{"compound": "B2 GaRu", "space_group": "Pm-3m", "method": "r2SCANh", "spin moment at the Ru site [μB]": 0.34}
{"compound": "rutile-type RuO2", "method": "optB88-vdW", "spin moment at the Ru site [μB]": 0.00}
{"compound": "layered perovskite Sr2RuO4", "space_group": "I4/mmm", "method": "r2SCAN+D3", "spin moment at the Ru site [μB]": 1.09}
{"compound": "nine-layer rhombohedral RuBaO3", "method": "B3LYP", "spin moment at the Ru site [μB]": 1.02}
{"compound": "barium ruthenium oxide Ba4Ru3O10", "space_group": "Cmce", "method": "PBE", "spin moment at the Ru site [μB]": 0.81, "expt.": "ordered moment 1 μB (for Ru, roughly, the largest, on the Ru at the trimers' ends)"}